rhombohedral Bi2Se3 (R-3m) by r2SCAN+rVV10 -> volume per atom 29.1 Å³ per atom; vs measured: volume 28.38 Å³/atom (diffraction)
trigonal CaZn$_{7}$Ge$_{8}$Te$_{8}$O$_{48}$ (#149) by r2SCANh -> volume per atom 10.9 Å³ per atom
hexagonal Ca$_{2}$Ni$_{12}$Si$_{7}$ (#174) by r2SCAN meta-GGA -> volume per atom 12.6 Å³ per atom
rhombohedral HoBiS$_{3}$ (#161) by r2SCAN+rVV10 -> volume per atom 25.9 Å³ per atom
cubic Pr3ErO6 (Ia-3) by r2SCAN meta-GGA -> volume per atom 16.9 Å³ per atom
tetragonal ZrIr$_{2}$Si$_{2}$ (#139) by r2SCAN meta-GGA -> volume per atom 15.5 Å³ per atom
orthorhombic Nb$_{2}$PdIn (#51) by r2SCAN meta-GGA -> volume per atom 17.8 Å³ per atom
tetragonal La$_{5}$Sb$_{4}$S (#87) by r2SCAN+rVV10 -> volume per atom 32.9 Å³ per atom
trigonal MnFe$_{5}$Ge$_{3}$ (#162) by r2SCAN meta-GGA -> volume per atom 12.6 Å³ per atom
tetragonal RbNbO(AsO$_{4}$)Cl (#129) by r2SCAN+rVV10 -> volume per atom 18.9 Å³ per atom
rhombohedral AgPbBr$_{3}$ (#161) by r2SCAN+rVV10 -> volume per atom 31.1 Å³ per atom
monoclinic GaNb(PO$_{4}$)$_{2}$(SO$_{4}$) (#9) by r2SCAN meta-GGA -> volume per atom 13.6 Å³ per atom
triclinic Bi$_{3}$AsS$_{6}$ (#2), nonmagnetic calculation by r2SCAN+rVV10 -> volume per atom 25.8 Å³ per atom
cubic Ru$_{2}$BeSi (#225) by r2SCAN meta-GGA -> volume per atom 11.5 Å³ per atom
tetragonal CaCu$_{4}$Zn$_{8}$ (#139) by r2SCAN+rVV10 -> volume per atom 14.2 Å³ per atom
cubic Fe$_{21}$Al$_{2}$B$_{6}$ (#225) by r2SCAN meta-GGA -> volume per atom 10.5 Å³ per atom
hexagonal Ca$_{2}$CuZn$_{2}$P$_{3}$ (#194) by HSE06 hybrid DFT -> volume per atom 19.0 Å³ per atom; vs measured: volume 19.04 Å³/atom (diffraction)
RhGeTe4 (C2/m) by r2SCAN+D4 -> volume per atom 25.6 Å³ per atom
LuAsSe (Pnma) by r2SCAN+rVV10 -> volume per atom 20.9 Å³ per atom
half-Heusler ScNiSb by r2SCAN+rVV10 -> volume per atom 18.5 Å³ per atom
τ-manganese aluminum (#123) by r2SCAN meta-GGA -> volume per atom 14.0 Å³ per atom
triclinic CoZr$_{7}$O$_{16}$ (#1) by r2SCAN meta-GGA -> volume per atom 11.5 Å³ per atom
triclinic IrMo$_{7}$Se$_{16}$ (#1) by r2SCAN+rVV10 -> volume per atom 20.8 Å³ per atom
CuMg2GaSe4 (I-42m) by r2SCAN meta-GGA -> volume per atom 24.0 Å³ per atom
cubic ordered Cd$_{0.75}$Zn$_{0.25}$Te (#215) by r2SCAN+rVV10 -> volume per atom 32.9 Å³ per atom
RbNb6S8 (P-3) by r2SCAN meta-GGA -> volume per atom 18.6 Å³ per atom
nickel orthosilicate spinel by r2SCAN+U -> volume per atom 9.3 Å³ per atom; vs measured: volume 9.30 Å³/atom (293 K, diffraction)
YInTe2 (R-3m) by r2SCAN+rVV10 -> volume per atom 33.2 Å³ per atom
TiTc2Sb (Fm-3m) by DFT (PBEsol) -> volume per atom 15.4 Å³ per atom
orthorhombic BaZnGeSe$_{4}$ (#40) by r2SCAN meta-GGA -> volume per atom 29.4 Å³ per atom
NdOCl (P4/nmm) by r2SCAN+rVV10 -> volume per atom 18.3 Å³ per atom; vs measured: volume 18.25 Å³/atom (diffraction)
Li2CdSi (P63/mmc) by r2SCAN meta-GGA -> volume per atom 17.8 Å³ per atom